tetragonal Fe2CoNi(110) (space group P4/mmm), 5.1 Å film
functional: PBE
work function: 4.4 eV

cubic BeFeCoSi(110) (space group F-43m), 7.5 Å film
functional: PBEsol
remark: doubtful
work function: 5.0 eV

cubic TaMn2Al(110) (space group Fm-3m), 8.4 Å film
functional: PBEsol
work function: 4.7 eV

PdSe2 (space group Pa-3), (100) surface, 6.2 Å film
functional: PBE
work function: 5.1 eV
experiment: PdSe2 (puckered pentagonal layered, Pbca): work function 4.88 eV (film, 20 layers, Kelvin probe force microscopy)

hexagonal Cu3Sn(0001) (space group P63/mmc), 8.5 Å film
functional: r2SCAN
work function: 4.5 eV

K, (111) film, about 12 Å thick, with In for the outermost K
functional: LDA
work function: 2.5 eV

hexagonal MoN(10-10) (space group P63/mmc), 12.3 Å film
functional: r2SCAN+D3(BJ)-ATM
work function: 4.8 eV
experiment: MoN (phase not stated): work function 5.33 eV (capacitor top electrode material)

tetragonal RhPt(101) (space group P4/mmm), 11.3 Å film
functional: r2SCAN+SOC
work function: 5.4 eV

hexagonal ZrOs2(10-10) (space group P63/mmc), 4.5 Å film
functional: r2SCAN
work function: 3.9 eV

Ni2In3, (0001) film, about 10 Å thick, with Ga for the outermost In
functional: vdW-DF
work function: 4.5 eV

orthorhombic NiSi(001) (space group Pmmn), 4.7 Å film
functional: r2SCAN
work function: 4.5 eV
experiment: NiSi (Pnma): work function 4.82 eV

tetragonal YNi2Si2(100) (space group I4/mmm), 7.9 Å film
functional: r2SCAN
work function: 4.2 eV

tetragonal Co2NiSi6(100) (space group I4/mmm), 3.8 Å film
functional: PBE
work function: 4.7 eV

trigonal TiNi2Al3(10-10) (space group P-3m1), 4.8 Å film
functional: LDA
work function: 4.5 eV

delta-HfN(001), 4.5 Å film
functional: revPBE
work function: 2.7 eV
experiment: HfN (Fm-3m): work function 3.7 eV

ZnSnN2 (space group P-6m2), (11-20) surface, 7.3 Å film
functional: PBEsol
work function: 4.5 eV
experiment: ZnSnN2 (Pna21): work function 4.04 eV (film, (001) face, UPS)

orthorhombic HfTiN(010) (space group Cmmm), 3.8 Å film
functional: PBEsol
work function: 3.3 eV

orthorhombic WTe2 (space group Pmn21), sheet, 2 layers
functional: PBEsol
work function: 4.3 eV
experiment: WTe2 (Pmn21): work function 4.9 eV ((001) face, laser ARPES)

WSeS, Se-site As in a sheet, 14.3% As
functional: PBEsol
remark: doubtful
work function: 5.4 eV

tetragonal Hf2CN(110) (space group P4/mmm), 9.2 Å film
functional: r2SCAN
work function: 2.6 eV

rhombohedral HfZrCN(11-20) (space group R3m), 8.2 Å film
functional: PBEsol
work function: 2.9 eV

rhombohedral LaCo2Ge(11-20) (space group R-3m), 8.1 Å film
functional: LDA
work function: 3.8 eV

hexagonal BAs (space group P63/mmc), sheet, 5 layers
functional: rev-vdW-DF2
remark: doubtful
work function: 5.2 eV

TaV2Nb3N6 (space group P-62m), (10-10) surface, 8.7 Å film
functional: PBE
work function: 4.1 eV

tetragonal LaCo2B2(100) (space group I4/mmm), 7.1 Å film
functional: r2SCAN
work function: 3.8 eV

rhombohedral NbSbF(11-20) (space group R3m), 4.6 Å film
functional: PBE
work function: 3.7 eV

RuCuAl4 (space group I422), (100) surface, 11.9 Å film
functional: r2SCAN
work function: 4.3 eV

FeSi-type CoGe(001), 9.3 Å film
functional: PBEsol
work function: 4.6 eV

tetragonal WNbSi4(001) (space group I41/amd), 12.0 Å film
functional: PBE
work function: 4.3 eV

rhombohedral CoAl(11-20) (space group R-3m), 4.1 Å film
functional: PBEsol
work function: 4.2 eV

PbSi3C3Sn (space group R3m), sheet, 2 layers
functional: r2SCAN+rVV10
remark: doubtful
work function: 4.8 eV

C54 TiSi2(100) (space group Fddd), 4.8 Å film
functional: PBEsol
work function: 4.0 eV
experiment: TiSi2 (Fddd): work function 4 eV